Computed values

| crystal | symmetry | system | functional | remark | result | expt. |
|---|---|---|---|---|---|---|
| Ta2TiW3Mo10 | Pmmm | - | HSE06 | - | density of states within about 0.4 eV of the Fermi level 0.389 states/eV per atom | - |
| tetragonal perovskite BaTiO3 | - | yttrium-for-barium substitution (YBa), 1 in 8 | r2SCAN | - | calculated widest gap near the Fermi level 2.472 eV; calculated gap between filled and empty levels 0.000 eV | undoped BaTiO3 (P4mm): band gap 3.2 eV |
| Al7As5Sb2 | Cm | - | MGGAC | - | calculated widest gap near the Fermi level 1.402 eV; calculated gap between filled and empty levels 1.402 eV | - |
| CaPbF6 | Fm-3m | indium-for-lead substitution (InPb), 1 in 4 | WC | doubtful: it includes the strain energy of another functional's geometry | substitution energy 0.30 eV | - |
| AgZnPS4 | I-4 | (100)-oriented surface, 5.7 Å film | GAM | - | electron affinity 3.43 eV | - |
| rutile-type RuO2 | - | - | BLYP+U | - | density of states within about 0.4 eV of the Fermi level 0.687 states/eV per atom | - |
| In2Ga2P3Sb | P1 | - | HISS | - | calculated widest gap near the Fermi level 0.871 eV; calculated gap between filled and empty levels 0.871 eV | - |
| Sc4Ir2Rh | R-3m | (0001) surface, 7.3 Å film | PBEsol+DMFT | - | largest lasting moment of a d shell in the paramagnet 0.010 μB; largest instantaneous moment of a d shell 1.188 μB; mass enhancement of the quasiparticles 1.004 | - |
| Co2PtNi2 | C2/m | (001) surface, 8.1 Å film | HSE06 | - | calculated band gap 0.00 eV | - |
| BaPdP | I41md | (100)-oriented surface, 10.9 Å film | PBEsol | - | work function 2.99 eV | - |
| Ba2AuN | R-3m | (11-20) surface, 10.0 Å film | HSE12s+SOC | - | calculated band gap 0.94 eV | - |
| AuSnSb2 | Cmmm | (100) surface, 5.9 Å film | PET-OMat-S (machine-learned potential) | - | surface energy 0.20 J/m² | - |
| Ba2CoAgN | P4/mmm | Zn substituting for Co, 1 in 6 | vdW-DF2 | doubtful: it includes the strain energy of another functional's geometry | substitution energy 0.98 eV | - |
| La2AuGe | P4/mmm | - | r2SCAN | - | formation energy -0.82 eV per atom | - |
| Mg3YZn3 | P63/m | - | PBEsol | - | volume 19.6 Å³ per atom | - |
| FePSe | P21/c | - | r2SCAN | - | lattice constant a 5.710 Å; lattice constant b 5.684 Å; lattice constant c 5.768 Å | - |
| Fe5Pt2PdNi2 | P4/mmm | - | WC | - | density of states within about 0.4 eV of the Fermi level 0.817 states/eV per atom; spin polarisation near the Fermi level -56.17 %; largest spin moment on one atom 2.893 μB | - |
| Ca2Ag6Zn | P-3m1 | - | HSE06 | doubtful: it includes the strain energy of another functional's geometry | formation energy -0.18 eV per atom | - |
| Sc5AgSeS7 | R3m | - | SCAN0 | doubtful: it includes the strain energy of another functional's geometry | energy of mixing from Sc5AgS8 and Sc5AgSe8 in the F-43m structure 2.105 meV/atom | - |
| Nb6PtGe | Pm-3 | neutral platinum-site vacancy (VPt), 32-atom cell | optB88-vdW | - | density of states within about 0.4 eV of the Fermi level 1.156 states/eV per atom | - |
| Fr2KYBr6 | Fm-3m | - | PBEsol | - | Poisson's ratio (Hill average) 0.356 | - |
| BeP2 | C2/c | Pb substituting for P (site 1 of 5), 1 in 16 | r2SCAN | - | lattice constant a 10.10 Å; lattice constant b 10.15 Å; lattice constant c 8.104 Å; mean distance from the doped site to its 4 nearest neighbours 2.509 Å; change in volume per atom 4.106 % | - |
| Ti3CrRu4 | P4/mmm | (110)-oriented surface, 6.4 Å film | PBEsol | - | net magnetic moment 0.17 μB per atom | - |
| MnAuZn2 | I-4m2 | (100)-oriented surface, 6.0 Å film | HSE12s | - | net magnetic moment 1.20 μB per atom | - |